First-principles data

* rock-salt NaCl [Fm-3m]: DFT (LDA) longitudinal elastic wave velocity 4.85 km/s, v_T 2.74 km/s, characteristic Debye temperature Θ 327 K [lab value: longitudinal speed of sound 4.63 km/s (298 K), transverse speed of sound 2.628 km/s (halite), Debye temperature 281 K (298 K, calorimetric, room temperature fit)]
* trigonal Cu3Mg(OH)6Cl2 [P-3m1]: r2SCAN+D3 longitudinal elastic wave velocity 5.15 km/s, v_T 2.93 km/s, characteristic Debye temperature Θ 436 K
* half-Heusler ZrCoSb [F-43m]: PBE+D3 longitudinal elastic wave velocity 5.64 km/s, v_T 3.23 km/s, characteristic Debye temperature Θ 404 K [lab value: longitudinal speed of sound 5.545 km/s (polycrystal, 96% dense, ultrasonic pulse-echo), transverse speed of sound 3.134 km/s (quoted via Li et al. 2015), Debye temperature 392 K (polycrystal, from elastic constants, from speeds of sound)]
* chalcopyrite ZnSnAs2: BEEF-vdW longitudinal elastic wave velocity 4.15 km/s, v_T 2.39 km/s, characteristic Debye temperature Θ 262 K [lab value: transverse speed of sound 2.49 km/s, Debye temperature 266.4 K (calorimetric, extrapolated to 0 K, heat capacity)]